SrFe2OS2 [Pmmn, #59] was studied in r²SCAN, where its volume equals 18.7 Å³ per atom. Within r²SCAN, spinel MnSc2Se4 is found to have a net magnetic moment of 0.00 μB per atom. Experiment gives it a saturation moment per atom of 0.6786 μB (single crystal, in a saturating field, 0.5 K, pulsed-field magnetization to 23 T). B20 RuGe [P213] (temperature: 300) was studied in HSE, where its lattice thermal conductivity along c at 300 K by the Boltzmann equation in HSE06 equals 11.69 W/(m K). Within r2SCAN, with independent particles, Ni3Bi2Se2 [C2/m] is found to have a film's extinction coefficient k at 193 nm of 1.67, a film's refractive index n at 193 nm of 1.13 and a thickness for an optical density of 3 at 193 nm of 67 nm. Within HSE, Zn3InAlSe6 [R3, #146] is found to have a theoretical band gap of 2.35 eV. Within Meep, on r2SCAN+U with the gap of HSE06, CuFeO3 [R-3] is found to have a wire grid's extinction ratio at 365 nm of 17.5 dB and a wire grid's transmittance at 365 nm of 67 %. triclinic KGdMo2O8 was studied in r2SCAN+U (remark: without scattering by spins), where its lattice thermal conductivity along a at 300 K by the Boltzmann equation in r2SCAN+U equals 1.66 W/(m K), its lattice thermal conductivity along b at 300 K by the Boltzmann equation in r2SCAN+U equals 1.68 W/(m K), its lattice thermal conductivity along c at 300 K by the Boltzmann equation in r2SCAN+U equals 1.07 W/(m K), its lattice thermal conductivity in its best direction at 300 K by the Boltzmann equation in r2SCAN+U equals 1.71 W/(m K) and its mean lattice thermal conductivity with one isotope of each element at 300 K by the Boltzmann equation in r2SCAN+U equals 1.43 W/(m K). Zn4Te3S [R3m] was studied in r²SCAN, where its bulk modulus equals 54 GPa. YRh5 [P6/mmm, #191] was studied in r²SCAN, where its formation energy equals -0.32 eV per atom. Ca3Al2Ge3O12 garnet was studied in r2SCANh, of the electrons alone, at long wavelengths, where its birefringence equals 0.000 and its refractive index equals 1.786. When Ca3Al2Ge3O12 (Ia-3d) is measured, the refractive index is 1.796 (at 589 nm). Within r2SCAN+rVV10, antiperovskite Ca3SbN is found to have a lattice thermal conductivity along a at 300 K by the Boltzmann equation in r2SCAN of 7.04 W/(m K), a lattice thermal conductivity along b at 300 K by the Boltzmann equation in r2SCAN of 7.04 W/(m K), a lattice thermal conductivity along c at 300 K by the Boltzmann equation in r2SCAN of 7.04 W/(m K), a free path beyond which half of the heat is carried at 300 K by the Boltzmann equation in r2SCAN of 12.0 nm, a mean lattice thermal conductivity with one isotope of each element at 300 K by the Boltzmann equation in r2SCAN of 7.16 W/(m K) and a share of the heat-carrying phonons' scattering that is by four-phonon collisions at 300 K by the Boltzmann equation in r2SCAN of 12.2 %. Within r2SCAN+U, Cs2LiMnO4 [Cmc2_1, #36] is found to have a formation energy of -1.89 eV per atom. Within HSE, HgSH [P2_1/c, #14] is found to have a theoretical band gap of 2.45 eV. A (100)-oriented surface of Sc2MgSi2 [P4/mbm, #127] was studied in r²SCAN, where its work function equals 4.05 eV. Within r2SCAN+DMFT at 600 K with a fixed double counting, DyFe2B2 [Fddd] (double counting: fixed, bands: r2scan, kelvin: 600, wavelength: 5000) (remark: 4f levels left out) is found to have a paramagnet's gap in DMFT's optics of 0.0 eV, a reflectance at 5000 nm by DMFT of 81 %, an absorption coefficient at 5000 nm by DMFT of 24.1 per μm, a weight of the conductivity under 0.5 eV by DMFT, as a share of the bands' of 100 %, a solar absorptance of a flat surface by DMFT of 46.9 % and a daylight transmittance of a metal's 10 nm film by DMFT of 29 %. Within r²SCAN, Hf3As2 [Pnma, #62] is found to have a bulk modulus of 143 GPa.